Simulation summary

Cs2PdH2 (Pnnm), (001) surface, 8.1 Å film / DFT (r2SCAN) / surface energy σ: 0.20 J/m^2
Ta7Cr (R-3m) / hybrid DFT (HSE06) / average DOS within approximately ±0.4 eV of the Fermi level: 1.002 states/eV per atom
Sc2MoAl3 (R-3m), neutral Mo antisite on the Sc site, 24-atom host supercell, chemical potentials taken from the elemental phases / DFT (LDA) / energy of formation: 1.60 eV
ordered Sn0.5Ge0.25Si0.25 (P-6m2), In replacing Si, substituted fraction x = 1/8 / SevenNet-0 (machine-learned potential) / energy of substitution: 0.14 eV
ZrCuAl (P-62m) / hybrid DFT (HSE06) (remark: doubtful: it includes the strain energy of another functional's geometry) / E_f: -0.45 eV/atom
(001)-oriented Sc5S2 surface (C2/c), thickness t = 12.4 Å / r2SCAN+D3(BJ)-ATM / vacuum work function: 3.38 eV
Zn5SSe2Te2 (I-4m2) / DFT (PBEsol) (remark: without LO-TO splitting) / highest phonon wavenumber at q = 0 (without LO–TO splitting): 278 cm^-1
IrPt (P4/nmm), neutral vacant Pt site, 32 atoms/cell / MS-PBEl / average DOS within approximately ±0.4 eV of the Fermi level: 1.115 states/eV per atom
(001)-oriented Nb2RhAu2 surface (Immm), thickness t = 14.3 Å / SevenNet-l3i5 (machine-learned potential) / surface energy σ: 1.02 J/m^2
(001)-oriented SrP2 surface (P2_1/c), thickness t = 5.9 Å / DFT (r2SCAN) / CBM depth below vacuum: 3.17 eV
TiNb4 (C2/m), (100) surface, 13.4 Å film / DFT (LDA) (remark: doubtful: it includes the strain energy of another functional's geometry) / surface energy σ: 2.67 J/m^2
TiSnSe4 (C2/m), sheet, N = 4 layers / vdW-DF-C09 / average DOS within approximately ±0.2 eV of the Fermi level: 0.332 states/eV per atom
magnesium germanium nitride (I-42d) / DFT (PBEsol) / computed VBM–CBM gap: 2.59 eV [experiment: MgGeN2 (Pna21): band gap 4.28 eV (film, optical transmittance)]
Cs2K2OsO4 (C2/m), (010) surface, 12.8 Å film / r2SCAN+D3(BJ) / largest atomic spin magnetic moment: 0.934 μ_B
PdPtSe4 (P21/c) / DFT (PBEsol) / K0: 111 GPa
Rb4Ag2PAs (Amm2) / hybrid DFT (HSE06) / computed VBM–CBM gap: 1.74 eV
HgZn4S3Te2 (R3m) / SevenNet-l3i5 (machine-learned potential) / single-crystal elastic constant C44: 17.09 GPa / Voigt-Reuss-Hill Poisson ratio ν_VRH: 0.342 / longitudinal sound velocity vl (polycrystalline): 3.781 km/s / polycrystalline transverse sound velocity: 1.854 km/s / Debye temperature from elastic wave velocities: 210.9 K
(100)-oriented HfAuAg surface (P4/nmm), thickness t = 5.1 Å / DFT (r2SCAN) / vacuum work function: 3.91 eV
(001)-oriented VSiO3 surface (C2/c), thickness t = 7.4 Å / DFT (r2SCAN) (remark: not the ground state) / largest atomic spin magnetic moment: 2.279 μ_B
YScAs (P4/nmm) / OFR2 (remark: doubtful: it includes the strain energy of another functional's geometry) / E_f: -1.13 eV/atom
MgCd3TeSe3 (P1) / DFT (r2SCAN) / average volume per atom: 29.8 Å³ per atom
Sr3InRhO6 (R-3c), Sn replacing Rh, substituted fraction x = 1/4 / hybrid DFT (HSE06) (remark: doubtful: it includes the strain energy of another functional's geometry) / energy of substitution: 1.03 eV
SrZn2As2, (100) film, film thickness ~8 Å, plane indexed on the ordered lattice / DFT (PBEsol) / ionization potential: 3.74 eV
Nb9Pd25Au2 (C2), far pair / hybrid DFT (HSE06) / average DOS within approximately ±0.4 eV of the Fermi level: 0.385 states/eV per atom
InSbSTe2 (Pm) / rVV10 / K0: 34 GPa
Ba4Ca5 (I4/mmm), neutral Ca vacancy (next to 6 Ba and 6 Ca), 27-atom cell, Ca-rich / DFT (LDA) (remark: doubtful: it includes the strain energy of another functional's geometry) / energy of formation: 1.57 eV
(100)-oriented TaNbWSi6 surface (Fmm2), thickness t = 4.6 Å / DFT (PBEsol) / vacuum work function: 4.37 eV
In6AlSb7 (I-4m2), neutral vacant In site (site 3 of 3), 28 atoms/cell / hybrid DFT (HSE06) / computed largest Eg near the Fermi energy: 0.280 eV / computed energy of the lowest unoccupied state relative to the highest occupied state: 0.000 eV
(110)-oriented AgGaOS surface (P2_1/c), thickness t = 9.2 Å / revTPSS / ionization potential: 5.79 eV
Ni8SnAs2 (P-1), (001) surface, 12.0 Å film / hybrid DFT (HSE06) (remark: doubtful: it includes the strain energy of another functional's geometry) / surface energy σ: 1.68 J/m^2
VBr2I (Cmcm) / HSE06+D3(BJ) / average DOS within approximately ±0.4 eV of the Fermi level: 0.005 states/eV per atom / largest atomic spin magnetic moment: 1.945 μ_B
AgGeTaO5 (C2/c), Mg replacing Ag, substituted fraction x = 1/4 / hybrid DFT (HSE06) / computed largest Eg near the Fermi energy: 3.902 eV / computed energy of the lowest unoccupied state relative to the highest occupied state: 0.000 eV